According to r²SCAN with HSE06 band edges, a Ni dopant on a Zn site in melilite-type Ba2ZnGe2O7 has a transition level ε(2+/+) measured from the VBM of 0.11 eV.
At the r2SCAN level, Y2Bi (space group P4/nmm) shows a Curie temperature of 86 K, a mean-field ordering temperature of 181 K and a Weiss temperature of 181 K.
According to G0W0@r²SCAN, chalcopyrite CuInS2 (r²SCAN-relaxed geometry) has a computed minimum direct band gap of 1.00 eV. Measurements on it find a band gap of 1.55 eV (chalcopyrite, single crystal, 4.2 K, photoluminescence).
At the r2SCAN level, monoclinic TlPuSbO6 (space group Cm, monoclinic) shows a net spin moment with SOC of 1.89 μB per formula unit.
According to r2SCAN, the 197Au Mössbauer effect in tetragonal LuAu2 (space group I4/mmm, tetragonal) has a quadrupole splitting ΔE_Q of Au of -1.45 mm/s, an electric field gradient V_zz at Au of -13.6 ×10²¹ V/m² and an asymmetry parameter of the electric field gradient at Au of 0.00.
At the r²SCAN+U level, tetragonal MgCoFeO4 (space group P4_122, tetragonal) shows an electron occupation of the 3d subshell per cobalt atom of 7.1, a DOS-weighted average of E − E_VBM over occupied Co 3d states of -2.07 eV, an electron occupation of the 3d subshell per iron atom of 5.6, a DOS-weighted average of E − E_VBM over occupied Fe 3d states of -5.76 eV, an electron occupation of the 2p subshell per oxygen atom of 5.2 and a DOS-weighted average of E − E_VBM over occupied O 2p states of -3.08 eV.
According to r²SCAN+rVV10, orthorhombic AgAuSnSe4 (space group Imma, orthorhombic) has an asymmetry parameter of the electric field gradient at Ag of 0.05, an electric field gradient V_zz at Au of 6.47 ×10²¹ V/m², an asymmetry parameter of the electric field gradient at Au of 0.36, an Au quadrupolar coupling constant C_Q (absolute value) of 85.6 MHz and a frequency of the uppermost Au NQR line of 43.7 MHz.
According to r2SCAN, tetragonal Ti2CoIr2AuAl2 (space group P-4m2, tetragonal) has an electric field gradient V_zz at Au of 4.77 ×10²¹ V/m², an asymmetry parameter of the electric field gradient at Au of 0.00, an Au quadrupolar coupling constant C_Q (absolute value) of 63.1 MHz and a frequency of the uppermost Au NQR line of 31.6 MHz.
At the r2SCAN level, tetragonal Fe2AuAl3 (space group P4/mmm, tetragonal) (remark: With all its spins parallel, the crystal lies 40 meV per spin above this order in r2SCAN, which is far less than in the model. So its spins don't follow the model, and none of these values can be relied on) shows a lowest magnon propagation speed of 93 km s⁻¹.
At the HSE06 level, monoclinic NaV2Cl8 (space group C2/m, monoclinic) shows a computed bandgap energy of 0.2 eV.
At the r²SCAN+SOC level, orthorhombic LaMnAl4 (space group Pmma, orthorhombic) shows an orbital moment per La atom (M ∥ c) of -0.004 μB, an orbital moment per Mn atom (M ∥ c) of 0.024 μB, an orbital magnetic moment of lanthanum with spins along the b axis of -0.002 μB and an orbital magnetic moment of manganese with spins along the b axis of 0.011 μB.
At the r2SCAN level, rhombohedral TiSnSe2 (space group R-3m, rhombohedral) shows a C12 of 23.9 GPa and a C14 of -0.4 GPa.